Computed values

| Crystal | Space group | System | Theory | Remark | Result | measured |
|---|---|---|---|---|---|---|
| GaAl2P3 | #8 | - | PET-OMat-S+D3(BJ) (machine-learned potential) | - | ΔEf -0.5 eV atom⁻¹ | - |
| AuYSe2 | #156 | - | SevenNet-0 (machine-learned potential) | doubtful: it relaxed to a cell whose proportions differ from the given one's by over 8% | softest optical mode frequency at q = 0 (negative if unstable) 46.81 1/cm | - |
| YHf2Nb | Pmm2 | - | PET-OMat-S (machine-learned potential) | - | softest optical mode frequency at q = 0 (negative if unstable) -38.34 1/cm | - |
| TmCo6Ge6 | #191 | - | PBE | - | ΔEf -0.3 eV atom⁻¹ | - |
| AuZn2Sn2 | Ccc2 | - | PBE | - | ΔEf 0.0 eV atom⁻¹ | - |
| Pb2SSe | R3m | - | HSE06 | - | computed band gap 1.3 eV | PbS0.5Se0.5 (alloy, Fm-3m): band gap 0.33 eV (300 K) |
| NbPtS4 | P2/m | - | PBE+D3(BJ) | - | ΔEf -0.7 eV atom⁻¹ | - |
| scandium aluminate (ScAlO3) | #167 | pressurized to 20 GPa | PBEsol | - | electron band mass 2.00 m₀ | - |
| AlBi2FeO6 | #146 | - | PBE | doubtful | directional harmonic mean hole mass ⟨1/mh*⟩⁻¹ 4.684 m₀ | - |
| Cs2TlBiCl6 | #225 | - | PBEsol | - | average volume per atom 36 A^3/atom | - |
| Cr3Mn3Zn2C2 | #115 | -0.75% equibiaxial strain in (110) | PBE | - | a-axis length 3.878 Å; lattice constant c 7.664 Å; calculated density 6.853 g/cm³; mean nearest-neighbour (NN) spacing 2.085 Å; minimum distance from Mn to its nearest neighbors 1.913 Å; largest Mn–ligand distance in the first coordination shell 1.939 Å | - |
| hcp cobalt | #194 | +1.2% equibiaxial strain in (0001) | PBEsol | doubtful | mean Fermi velocity ⟨vF⟩ 3.442 10⁵ m/s | - |
| NaSn3 | Pm-3m | -1.2% uniaxial strain along [001] | LDA | - | average volume per atom 25 A^3/atom | - |
| SnGeO4 | Cmmm | +1% biaxial strain in the (001) plane | PBE | without LO-TO splitting | highest-frequency Γ mode without LO–TO splitting 727 1/cm | - |
| PbCaFeTaO6 | #216 | - | PBE | - | computed band gap 0.2 eV | - |
| V3Mn3Sn2 | Amm2 | -0.8% biaxial strain in the (001) plane | PBEsol | - | a-axis length 4.319 Å; b-axis length 5.485 Å; lattice constant c 9.489 Å; calculated density 8.200 g/cm³; mean nearest-neighbour (NN) spacing 2.445 Å; minimum distance from Mn to its nearest neighbors 2.335 Å | - |